compound, system, functional, computed band gap [eV], experiment
α-PbO, "+1.6% uniaxial strain along [100], other dimensions held", r²SCAN+SOC, 1.58, "unstrained PbO (tetragonal alpha-PbO, P4/nmm): band gap = 1.9 eV (optical measurement)"